DFT results

* GaAlO3 in R32, Sn substituting for Ga, 1 in 8: PBEsol calculated largest energy gap near the Fermi level 3.254 eV, calculated occupied-unoccupied gap 0.000 eV; vs experimental value: GaAlO3 (alloy, R-3c): band gap 6.45 eV (film, XPS energy-loss onset)
* tetragonal PbTiO3 in P4mm, In substituting for Pb, 25% In: HSE06 (remark: doubtful) calculated largest energy gap near the Fermi level 1.023 eV
* InGaAlP₃ in P3m1: PBE0 calculated largest energy gap near the Fermi level 2.575 eV, calculated occupied-unoccupied gap 2.575 eV
* Zn₃Al₂S₆ in R3, phosphorus incorporated on the sulfur sublattice (P_S) (site 4 of 4), P doping level: 4.17%: r²SCAN calculated largest energy gap near the Fermi level 3.099 eV, calculated occupied-unoccupied gap 0.000 eV
* Al₃As₂Sb in P3m1, tellurium incorporated on the antimony sublattice (Te_Sb), site fraction 1/4: PBE+SOC calculated largest energy gap near the Fermi level 0.765 eV, calculated occupied-unoccupied gap 0.000 eV
* ordered Cd₀.₅Zn₀.₅S in R3m, neutral cadmium-site vacancy (V_Cd), supercell of 28 atoms: PBEsol (remark: doubtful: the moment doesn't fit the electron count, so bands are partly filled on this k-mesh) calculated largest energy gap near the Fermi level 1.400 eV, calculated occupied-unoccupied gap 0.000 eV
* CdZnSiO₄ in I2₁2₁2₁, neutral silicon interstitial (Siᵢ), supercell of 28 atoms: HSE06@PBE (remark: doubtful) calculated largest energy gap near the Fermi level 1.837 eV
* Mg₅ZnS₆ in Cmmm: HSE06@PBE calculated largest energy gap near the Fermi level 2.416 eV, calculated occupied-unoccupied gap 2.416 eV
* hafnon (HfSiO₄), indium incorporated on the hafnium sublattice (In_Hf), site fraction 1/6: PBE calculated largest energy gap near the Fermi level 4.661 eV, calculated occupied-unoccupied gap 0.000 eV; vs experimental value: undoped HfSiO4 (amorphous): band gap 6.0 eV
* spinel MnRh₂O₄, neutral manganese-site vacancy (V_Mn), supercell of 28 atoms: r²SCAN (remark: doubtful) calculated largest energy gap near the Fermi level 0.755 eV
* ordered InSe₀.₅S₀.₅ in P6̄m2: HSE06@PBE calculated largest energy gap near the Fermi level 1.176 eV, calculated occupied-unoccupied gap 1.176 eV
* GaAl₂PAs₂ in P3m1, neutral arsenic-site vacancy (V_As) (next to 1 Al and 3 Ga), supercell of 24 atoms: HSE06 (remark: doubtful: a missing or small moment may come from starting with too little spin, or none) calculated largest energy gap near the Fermi level 0.430 eV, calculated occupied-unoccupied gap 0.000 eV, total magnetic moment per cell 0.000 μ_B, highest spin magnetic moment among all atomic sites 0.000 μ_B
* NaSnN in P6₃mc, antimony incorporated on the tin sublattice (Sb_Sn), Sb doping level: 25%: HSE06 calculated largest energy gap near the Fermi level 0.853 eV, calculated occupied-unoccupied gap 0.000 eV
* ordered GaTe₀.₅Se₀.₅ in P6₃mc, neutral tellurium-on-selenium antisite defect (Te_Se), supercell of 72 atoms: PBE+D3 calculated largest energy gap near the Fermi level 0.614 eV, calculated occupied-unoccupied gap 0.614 eV; vs experimental value: GaTe0.5Se0.5 (alloy, monoclinic, C2/m): band gap 1.8 eV (nanostructure, photoluminescence)
* ordered Sn₀.₂Si₀.₈C in R3m, indium incorporated on the tin sublattice (In_Sn), site fraction 1/4: PBE calculated largest energy gap near the Fermi level 0.930 eV, calculated occupied-unoccupied gap 0.000 eV
* Cd₆S₅Se in P3m1: PBE calculated largest energy gap near the Fermi level 0.799 eV, calculated occupied-unoccupied gap 0.799 eV
* BiSbS₃ in C2: LDA calculated largest energy gap near the Fermi level 0.687 eV, calculated occupied-unoccupied gap 0.687 eV
* alpha-Si3N4 in P31c, C substituting for N (site 2 of 4), 1 in 16: HSE06 (remark: doubtful: the run may have ended in a false, metastable or unconverged electronic or spin state) calculated largest energy gap near the Fermi level 3.786 eV, calculated occupied-unoccupied gap 0.000 eV, total magnetic moment per cell 0.000 μ_B, highest spin magnetic moment among all atomic sites 0.000 μ_B; vs experimental value: undoped Si3N4 (P31c): optical gap 5.6 eV (powder, diffuse reflectance edge)
* MgTiGeO₅ in Amm2, gold incorporated on the magnesium sublattice (Au_Mg) (site 2 of 2), site fraction 1/6: r²SCAN calculated largest energy gap near the Fermi level 1.472 eV, calculated occupied-unoccupied gap 0.746 eV
* ordered CdS₀.₆₂₅Se₀.₃₇₅ in Pm, gallium incorporated on the cadmium sublattice (Ga_Cd) (site 8 of 8), site fraction 1/16: PBEsol calculated largest energy gap near the Fermi level 0.578 eV, calculated occupied-unoccupied gap 0.000 eV
* YLuO₃ in P3m1, zirconium incorporated on the lutetium sublattice (Zr_Lu) (site 1 of 3), Zr doping level: 16.7%: PBE (remark: doubtful: the moment doesn't fit the electron count, so bands are partly filled on this k-mesh) calculated largest energy gap near the Fermi level 2.918 eV, calculated occupied-unoccupied gap 0.000 eV
* CuP₂ in P2₁/c, silver incorporated on the copper sublattice (Ag_Cu), site fraction 1/8: HSE06 calculated largest energy gap near the Fermi level 1.446 eV, calculated occupied-unoccupied gap 1.446 eV; vs experimental value: undoped CuP2 (P21/c): band gap 1.55 eV (optical absorption edge at room temperature)
* HfTi3O8 in P2, Sn substituting for Ti (site 2 of 3), 1 in 6: PBEsol calculated largest energy gap near the Fermi level 2.768 eV, calculated occupied-unoccupied gap 2.768 eV
* LaYAl2O6 in R32, neutral Y vacancy, 40-atom cell: PBE calculated largest energy gap near the Fermi level 4.513 eV, calculated occupied-unoccupied gap 0.000 eV
* ordered In₀.₂₅Ga₀.₂₅Al₀.₅N in Cm, neutral nitrogen-on-gallium antisite defect (N_Ga), supercell of 32 atoms: HSE06@PBE calculated largest energy gap near the Fermi level 1.470 eV, calculated occupied-unoccupied gap 1.470 eV
* ordered Ge₁.₅Si₁.₅N₄ in R3, neutral nitrogen-site vacancy (V_N) (next to 1 Ge and 2 Si), supercell of 28 atoms: RPBE calculated largest energy gap near the Fermi level 0.961 eV, calculated occupied-unoccupied gap 0.421 eV
* ordered Cd₀.₇₅Zn₀.₂₅Te in Amm2, neutral cadmium-on-zinc antisite defect (Cd_Zn), supercell of 32 atoms: HSE06@PBE calculated largest energy gap near the Fermi level 1.411 eV, calculated occupied-unoccupied gap 1.411 eV
* alpha-PbO2-type ZnF₂: r2SCAN0+D4 calculated largest energy gap near the Fermi level 7.527 eV, calculated occupied-unoccupied gap 7.527 eV; vs experimental value: ZnF2 (P42/mnm): band gap 7.0 eV
* ordered Hf₀.₇₅Zr₀.₂₅O₂ in Amm2: HSE06@PBE calculated largest energy gap near the Fermi level 6.393 eV, calculated occupied-unoccupied gap 6.393 eV
* Al₆C₃N₂ in R3̄m: HSE06 (remark: doubtful) calculated largest energy gap near the Fermi level 0.241 eV
* rokühnite (H₄FeO₂Cl₂), neutral chlorine-site vacancy (V_Cl), supercell of 36 atoms: HSE03 (remark: doubtful) calculated largest energy gap near the Fermi level 1.486 eV
* Li₄Nb₃Mn₃Te₂O₁₆ in Cm, neutral manganese-on-lithium antisite defect (Mn_Li) (site 4 of 4), supercell of 28 atoms: PBE0 (remark: not the ground state; doubtful) calculated largest energy gap near the Fermi level 1.749 eV